DFT results

intermetallic Pt₆InGa₅ (Pmmn) by r2SCAN meta-GGA → volume 17.4 Å³/atom
NaBeN (sodium beryllium nitride) (P4/nmm) by r2SCAN meta-GGA → volume 9.5 Å³/atom
Tl₃BiO₃ (thallium bismuth oxide) (P1̄) by r2SCAN+rVV10 → volume 21.5 Å³/atom
SrHfSiO₅ (C2/c) by HSE06 hybrid DFT → volume 13.4 Å³/atom
HfTe₂ (hafnium telluride) (Fd3̄m) by r2SCAN+rVV10 → volume 31.1 Å³/atom
Cd₂GeI₆ (P3̄m1) by r2SCAN+D4 → volume 36.6 Å³/atom
L12 TaRh₃ (Pm3̄m) by r2SCAN meta-GGA → volume 14.4 Å³/atom [measured: volume = 14.38 Å³/atom (diffraction)]
Li₂YCuI₆ (lithium yttrium copper iodide) (Pmn2₁) by r2SCAN+rVV10 → volume 35.1 Å³/atom
MgAl₂Si₂C₄ (P2₁/c) by HSEsol → volume 10.7 Å³/atom
Rb3MgScHfO6 (P-6c2) by r2SCAN+rVV10 → volume 14.4 Å³/atom
LiTi₄S₈ (lithium titanium sulfide) (F4̄3m) by DFT (PBEsol) → volume 18.5 Å³/atom
K₂BaO₂ (potassium barium oxide) (P3̄m1) by r2SCAN meta-GGA → volume 21.2 Å³/atom